- antifluorite Rb2O, using the r2SCAN-rVV10 relaxed structure: RPA enthalpy of formation -1.1 eV atom⁻¹ [measured: formation enthalpy = -330 kJ/mol, or -1.14 eV/atom (antifluorite, 298 K)]
- gamma-Ag2WO4 (Fd-3m): r²SCAN crystal cohesive energy 4.98 eV atom⁻¹
- pyrite-type RuS2 (Pa-3): HSE enthalpy of formation -0.8 eV atom⁻¹ [measured: formation enthalpy = -206 kJ/mol]
- Ba2CoWO6 (Fm-3m): GGA-PBEsol cell volume per atom 13 A^3/atom [measured: volume = 13.30 Å³/atom (diffraction)]
- GdVO4 (I41/amd): vdW-DF3-opt2 Gd spin magnetic moment ms 6.82 Bohr magnetons
- defect chalcopyrite CdIn2Te4 (I-4): HSE enthalpy of formation -0.5 eV atom⁻¹
- rocksalt HfN (Fm-3m): B3LYP cell volume per atom 12 A^3/atom [measured: volume = 11.53 Å³/atom (diffraction)]
- tetragonal scheelite BiVO4 (I41/a): AM05 calculated lowest direct bandgap 2.21 eV
- B6O (R-3m): r²SCAN+D3 elastic stiffness coefficient c33 489 GPa, elastic stiffness coefficient c44 189 GPa, elastic stiffness coefficient c66 247 GPa
- Ca5(PO4)3F (P63/m): BEEF-vdW calculated bandgap energy 5.8 eV
- xenotime ErPO4: RPBE (remark: without LO-TO splitting) highest Γ-point phonon frequency 996 cm-1 [measured: highest zone-centre phonon = 1060 cm⁻¹ (single crystal, 295 K, polarised Raman scattering)]
- chalcopyrite CuAlS2: GGA-PBEsol B0 91 GPa [measured: bulk modulus = 94 GPa (chalcopyrite)]
- Ca2ZnSi2O7 (P-421m): BLYP (remark: of the electrons alone, at long wavelengths) refr. index 1.72, birefringence 0.00966 [measured: refractive index = 1.6718 (hardystonite, at 589 nm, in the basal plane)]
- LuSi (Cmcm): r²SCAN+D3 length of lattice vector a 4.112 Å, b lattice parameter 10.177 Å, c-axis lattice parameter 3.731 Å [measured: a = 4.15, c = 3.75 Å (on the paper's own axes)]
- HoVO4 (I41/amd): r²SCAN+D4 shear modulus of a randomly oriented polycrystal 56.6 GPa, polycrystalline Young's modulus E 151 GPa, isotropic Poisson ratio ν 0.333, elastic stiffness coefficient c11 276 GPa, elastic stiffness coefficient c12 54.1 GPa, elastic stiffness coefficient c13 93.0 GPa [measured: C11 = 246.4 GPa]
- CdMoTeO6 (P-421m): r²SCAN+rVV10 cell volume per atom 14 A^3/atom [measured: volume = 14.05 Å³/atom (diffraction)]